Crystal	Symmetry	Theory	Volume [Å³ per atom]	experimental value
triclinic iron sulfide Fe3S4	P-1, no. 2	r2SCAN meta-GGA	18.1	Fe3S4 (R-3m): volume 17.13 Å³/atom (diffraction)